{"compound": "stannous oxide (SnO)", "space_group": "#29", "system": "free-standing 2D crystal, layer number N = 1", "method": "rVV10", "harmonic mean of the directional hole effective masses [mₑ]": 1.125}
{"compound": "alpha-OsP4", "space_group": "P21/c", "system": "Ru substituting for Os, 1 in 6", "method": "DD-r²SCANH", "calculated largest gap near EF [eV]": 1.208, "calculated electronic gap between occupied and empty levels [eV]": 1.208, "lab value": "undoped OsP4 (r, CdP4 type, P21/c): band gap 0.4 eV (powder, 300 to 500 K, thermal gap, twice the resistivity activation energy, resistivity vs temperature)"}
{"compound": "Cl₄HNa₅", "space_group": "#139", "system": "neutral fluorine interstitial, 30-atom supercell", "method": "DFT-r2SCAN", "maximum host-atom displacement Δr_max [Å]": 0.505}
{"compound": "LaOH", "space_group": "R-3m", "system": "(11-20) surface, 4.0 Å film", "method": "DFT-HSE06", "CBM depth below vacuum [eV]": 1.00}
{"compound": "IrCo", "system": "(010) film, about 8 Å thick ({0001} on the underlying hexagonal axes), with Pt for the outermost Co", "method": "DFT-r2SCAN", "total magnetic moment per atom [μB per atom]": 0.67}
{"compound": "Al₅Sr₂Zn₃", "space_group": "#115", "system": "neutral antisite aluminum on the zinc sublattice (4-fold site), 30-atom supercell", "method": "DFT-PBEsol", "density of states within about 0.4 eV of the Fermi energy [states/eV per atom]": 0.329}
{"compound": "HfPtS₄", "space_group": "#12", "method": "r²SCAN+D3(BJ)", "calculated direct band gap [eV]": 1.457}
{"compound": "La₄O₁₂Ti₃", "space_group": "#148", "system": "manganese at the titanium position (site 2 of 2), 1 of 6 replaced", "method": "HISS", "calculated largest gap near EF [eV]": 4.388, "calculated electronic gap between occupied and empty levels [eV]": 4.388, "total spin moment ms of the cell [Bohr magnetons]": 3, "lab value": "undoped La4O12Ti3 (R-3): band gap 3.9 eV (powder, diffuse reflectance)"}
{"compound": "half-Heusler GeIrTa(110)", "system": "d_slab = 12.6 Å", "method": "DFT-PBEsol", "WF [eV]": 4.56}
{"compound": "F₈Ni₂SrZn", "space_group": "#65", "system": "hydrogen at the fluorine position (next to 2 Ni and 1 Zn), 1 of 32 replaced", "method": "DFT-r2SCAN", "total spin moment ms of the cell [Bohr magnetons]": 16, "highest spin moment of any atom [Bohr magnetons]": 1.760}
{"compound": "BaSrTiMnSe6", "space_group": "P3m1", "method": "TM", "remark": "doubtful: it includes the strain energy of another functional's geometry", "enthalpy of mixing ΔH_mix from the P3̄m1 end members Ba₂TiMnSe₆ and Sr₂TiMnSe₆ [meV atom⁻¹]": 1.355}
{"compound": "Al₅As₄GaSb₂", "space_group": "#156", "system": "neutral antisite antimony on the arsenic sublattice (site 3 of 4), pure-element reservoirs, 48-atom supercell", "method": "DFT-r2SCAN", "defect formation enthalpy ΔHf [eV]": 0.83}